Simulation summary

- Ge3C (space group No. 164): PET-MAD-S 1.6 (machine-learned potential) volume 17.1 Å³ per atom
- Li3SbNi2O6 (space group C2/c): PET-OMat-S (machine-learned potential) volume 9.9 Å³ per atom [experiment: Li3SbNi2O6 (C2/m): volume = 9.40 Å³/atom (298 K, diffraction)]
- Nb3CS2 (space group P-3m1), at 3 GPa: DFT-PBEsol lattice constant a 3.119 Å, lattice constant c 19.64 Å, density 7.121 g/cm³, mean distance to the nearest neighbour 2.369 Å, shortest distance from C to its first shell of neighbours 2.154 Å, longest distance from C to its first shell of neighbours 2.224 Å
- anatase-type tin dioxide, +3% uniaxial strain along [001], other dimensions held: GW (G0W0@PBE) calculated band gap 3.05 eV [experiment: SnO2 (phase not stated): band gap = 3.5 eV (approximate value, undoped n-type)]
- ZrTiNbN3 (space group No. 44): PET-OMAD-S (machine-learned potential) volume 10.6 Å³ per atom
- cubic strontium hafnate: DFT-PBE (remark: doubtful) lowest optical phonon at the zone centre (negative if imaginary) -31.40 cm⁻¹
- hcp K (space group P63/mmc): MACE-MPA-0 (machine-learned potential) shear modulus (Hill average) 0.89 GPa, Young's modulus (Hill average) 2.39 GPa, elastic constant C11 3.81 GPa, elastic constant C12 2.19 GPa, elastic constant C13 1.79 GPa, elastic constant C33 4.57 GPa [experiment: K (bcc, Im-3m): Young's modulus = 3.53 GPa; K (phase not stated): shear modulus = 1.3 GPa (90 K, low reliability)]
- ordered Si0.25Ge0.75O2 (space group No. 5): LAK (remark: doubtful: it includes the strain energy of another functional's geometry) formation energy -2.09 eV per atom
- ceria (CeO2) (space group Fm-3m): SCAN (remark: without LO-TO splitting) highest zone-center phonon frequency 427 cm⁻¹ [experiment: highest zone-centre phonon = 465 cm⁻¹ (fluorite)]
- Ga6AlP3As4 (space group No. 160): PET-OMat-S (machine-learned potential) shear modulus (Hill average) 42.00 GPa, Young's modulus (Hill average) 104.1 GPa, elastic constant C11 128.5 GPa, elastic constant C12 38.48 GPa, elastic constant C13 30.95 GPa, elastic constant C33 140.6 GPa
- GaB3N2P2 (space group No. 25), at 2 GPa: rVV10 mean electron effective mass 0.48 electron masses
- SiSSe (space group No. 156), +2.25% shear strain between [1-100] and [0001]: revPBE+D3 calculated band gap 0.66 eV
- SnGe3Se4 (space group Pm): DFT (LDA) volume 22.3 Å³ per atom
- zinc-blende BeSe (space group F-43m): PET-OMAD-S (machine-learned potential) volume 16.9 Å³ per atom
- Hg6Si2O7 (space group No. 12), +1.6% uniaxial strain along [100], other dimensions held: PBE+D3(BJ) calculated band gap 1.12 eV
- InScO3 (space group P3m1), on the lattice of LuScO3: DFT-PBEsol hole mass (harmonic mean over directions) 1.179 m_e
- orthorhombic dicalcium silicide, +3.6% shear strain between [100] and [010]: DFT (r2SCAN) energy relative to the unstrained cell 3.959 meV/atom, shear stress 1.279 GPa
- Ga2PAs (space group Cm), +1.6% uniaxial strain along [001]: DFT-PBEsol volume 21.5 Å³ per atom
- BAlNSb (space group No. 25), at 12 GPa: DFT-PBEsol density of states within about 0.2 eV of the Fermi level 0.212 states/eV per atom, mean Fermi velocity 7.836 10⁵ m/s
- Li9P2N (space group R-3m), +1.5% biaxial strain in the (10-10) plane: DFT-PBEsol hole mass (harmonic mean over directions) 0.925 m_e, energy relative to the unstrained cell 1.954 meV/atom, mean in-plane stress, positive in tension 1.246 GPa
- Ba2FeNbO6 (space group Amm2): DFT-PBE lattice constant a 8.474 Å, lattice constant b 5.719 Å, lattice constant c 5.723 Å, density 6.219 g/cm³, mean distance to the nearest neighbour 2.145 Å, shortest distance from Fe to its first shell of neighbours 2.018 Å
- cubic SrF2 (space group Fm-3m), at 6 GPa: DFT-PBE lowest optical phonon at the zone centre (negative if imaginary) 237.6 cm⁻¹, mean electronic relative permittivity 2.272 [experiment: SrF2 (fluorite, Fm-3m) at ambient pressure: electronic permittivity = 2.08]
- Nb2W2S7Se (space group No. 6), -3.6% uniaxial strain along [100]: GFN1-xTB (tight binding) (remark: doubtful: this method may have relaxed the cell to another structure than the given one) density of states within about 0.4 eV of the Fermi level 0.521 states/eV per atom, energy relative to the unstrained cell 9.544 meV/atom, uniaxial stress, positive in tension -5.418 GPa
- SrPbHfTiO6 (space group Pmmm), -3% biaxial strain in the (001) plane: DFT (LDA) hole mass (harmonic mean over directions) 0.492 m_e